Computed values

Within HSE, a tungsten substitutional on magnesium (W_Mg) (site 1 of 2) in magnesium orthovanadate (#64) (1 in every 6 substituted) (remark: doubtful: differences from other cells or methods may come from unequal k-meshes, smearings or other settings) is found to have a largest local spin magnetic moment μ_spin of 0.966 μ_B.

A neutral gallium vacancy defect (Vac_Ga) (site 6 of 6) in Ga6AlSb7 (#8) (42-atom supercell) was studied in r²SCAN, where its largest local spin magnetic moment μ_spin equals 0.144 μ_B.

Within LDA+U, orthorhombic copper metagermanate (remark: not the ground state) is found to have a largest local spin magnetic moment μ_spin of 0.693 μ_B.

Within optB88-vdW, a sheet of FeMoO4Cl (P4/nmm) (2 layers) (remark: not the ground state) is found to have a largest local spin magnetic moment μ_spin of 3.848 μ_B.

Within PBEsol+SOC, MgCd2CuO4 (#65) is found to have a largest local spin magnetic moment μ_spin of 0.534 μ_B and a maximum absolute local orbital moment of 0.030 μ_B.

Within HSEsol, a nanosheet of ordered CrSeCl0.5I0.5 (#25) (2 layers thick) is found to have a largest local spin magnetic moment μ_spin of 3.138 μ_B.

Within r²SCAN+D3(BJ), As substituting for O (next to 1 W) in wolframite-type MgWO4 (P2/c) (1 in 16) (remark: doubtful: differences from other cells or methods may come from unequal k-meshes, smearings or other settings) is found to have a largest local spin magnetic moment μ_spin of 0.319 μ_B.

FrMnBr3 (#194) was studied in MS0 (remark: not the ground state), where its largest local spin magnetic moment μ_spin equals 4.532 μ_B.

Within r²SCAN, a neutral osmium vacancy defect (Vac_Os) in Li4OsH6 (#167) (44-atom supercell) (remark: doubtful: the run may have ended in a false, metastable or unconverged electronic or spin state) is found to have a largest local spin magnetic moment μ_spin of 0.345 μ_B.

K3NiO2 (P41212) was studied in mBEEF, where its largest local spin magnetic moment μ_spin equals 0.848 μ_B.

The (010) surface of Pt3Ni2Al (Cmmm) (11.6 Å film) was studied in HSE (remark: doubtful: the cells may be in different spin or electronic states, so their differences needn't come from the stated change), where its largest local spin magnetic moment μ_spin equals 1.387 μ_B.

The (010) surface plane of Sr2UCu2S5 (#12) (3.9 Å thin film) was studied in HSEsol, where its largest local spin magnetic moment μ_spin equals 1.817 μ_B.

Within r²SCAN, a neutral indium vacancy defect (Vac_In) in In3Al3PAs5 (#146) (24-atom supercell) is found to have a largest local spin magnetic moment μ_spin of 0.412 μ_B.

The (100) surface plane of GdFeO3-type bismuth manganese trioxide (11.2 Å thin film) was studied in r²SCAN+rVV10, where its largest local spin magnetic moment μ_spin equals 3.480 μ_B.

An yttrium substitutional on tantalum (Y_Ta) in rhombohedral Ba2BiTaO6 (1 in every 4 substituted) was studied in r²SCAN+D3(BJ)-ATM, where its largest local spin magnetic moment μ_spin equals 0.188 μ_B.

Within HSE, KGdTe2 (#166) is found to have a largest local spin magnetic moment μ_spin of 7.062 μ_B.

Within vdW-DF-C09, nickel cyanamide (#63) is found to have a largest local spin magnetic moment μ_spin of 1.110 μ_B.

When Ni2GeO4 (Fd-3m) is measured, the ordered moment is 2.2 μB (spinel, for Ni, neutron diffraction). nickel orthogermanate (#227) was studied in r²SCAN+rVV10, where its largest local spin magnetic moment μ_spin equals 1.679 μ_B.

ordered Ba0.5Sr0.5MnF6 (#166) was studied in DFT-LDA, where its largest local spin magnetic moment μ_spin equals 2.651 μ_B, its MAE (positive for easy axis) equals -0.012 meV/atom, its magnetocrystalline anisotropy constant K (K > 0 for an easy axis) equals -0.144 MJ/m³ and its μ_orb of the most magnetic element equals -0.014 μ_B.

A neutral gold vacancy defect (Vac_Au) in SbAuF6 (#2) (32-atom supercell) was studied in GGA-PBEsol, where its largest local spin magnetic moment μ_spin equals 0.213 μ_B.

Within GGA-PBEsol, LiLa2FeO6 (R-3) (remark: not the ground state) is found to have a largest local spin magnetic moment μ_spin of 2.230 μ_B.

As measured, Ca2MnO4 (K2NiF4 type) has an ordered moment of 2 μB (for Mn, neutron diffraction). dicalcium manganate (#64) was studied in PBEsol+SOC (remark: not the ground state), where its largest local spin magnetic moment μ_spin equals 2.620 μ_B and its maximum absolute local orbital moment equals 0.021 μ_B.

Experiment gives Cu2Te2O5Cl2 (P-4) an ordered moment of 0.67 μB (single crystal, for Cu, 1.5 K, single-crystal neutron diffraction). Within TASK, Cu2Te2O5Cl2 (#81) (remark: not the ground state) is found to have a largest local spin magnetic moment μ_spin of 0.632 μ_B.

Within DFT-LDA, CaNi4O8 (#166) (remark: doubtful: the moment doesn't fit the electron count, so bands are partly filled on this k-mesh) is found to have a largest local spin magnetic moment μ_spin of 1.409 μ_B.

The (010) surface plane of sanguite (potassium trichloridocuprate(II)) (13.7 Å thin film) was studied in HSE (remark: not the ground state), where its largest local spin magnetic moment μ_spin equals 0.629 μ_B.

In the lab, SrFe2OSe2 (Pmmn) shows an ordered moment of 3.46 μB (for Fe, 10 K, neutron powder diffraction). Within r²SCAN, SrFe2OSe2 (#59) (remark: not the ground state) is found to have a largest local spin magnetic moment μ_spin of 3.325 μ_B.

The (11-20) surface of NaPrS2 (R-3m) (4.1 Å film) was studied in r²SCAN+rVV10, where its largest local spin magnetic moment μ_spin equals 1.884 μ_B.

A nanosheet of neptunium(III) iodide (#63) (3 layers thick) was studied in rVV10, where its largest local spin magnetic moment μ_spin equals 3.847 μ_B.

Within DFT-LDA, MnCrF5 (#15) is found to have a largest local spin magnetic moment μ_spin of 4.802 μ_B.

An antimony substitutional on tellurium (Sb_Te) (6-fold site) in La2Te3MoO12 (#62) (1 in every 12 substituted) was studied in HSE (remark: doubtful: differences from other cells or methods may come from unequal k-meshes, smearings or other settings), where its largest local spin magnetic moment μ_spin equals 0.164 μ_B.

Within r²SCAN+SOC, the (11-20) surface plane of FrCrSe2 (#166) (3.9 Å thin film) is found to have a largest local spin magnetic moment μ_spin of 3.254 μ_B and a maximum absolute local orbital moment of 0.005 μ_B.

Within r²SCAN, the (0001) surface plane of plutonium(III) chloride (#176) (4.2 Å thin film) is found to have a largest local spin magnetic moment μ_spin of 5.004 μ_B.